Computed values

V-Cr compound V2Cr3 in I4/mmm by SevenNet-0 (machine-learned potential) → volume 12 Å^3/atom
NbVZr2Ti4As4 in Amm2 by r²SCAN → volume 17 Å^3/atom
Ti-Ni compound TiNi2 in Fd-3m by EAM (force field) → volume 13 Å^3/atom
vanadium germanide VGe2 in Pnma by MACE-MPA-0 (machine-learned potential) → volume 15 Å^3/atom
inverse perovskite Sr3GeO in Pnma by PET-OMat-S+D3(BJ) (machine-learned potential) → volume 25 Å^3/atom [expt.: volume 25.73 Å³/atom (diffraction)]
GePtO4 in I41md by HSE → volume 10 Å^3/atom
Ti-W-Cr compound Ti2WCr3 in P4/mmm by BEEF-vdW → volume 14 Å^3/atom
Nb-Rh-Al compound NbRh2Al6 in Fmmm by MACE-MPA-0 (machine-learned potential) → volume 15 Å^3/atom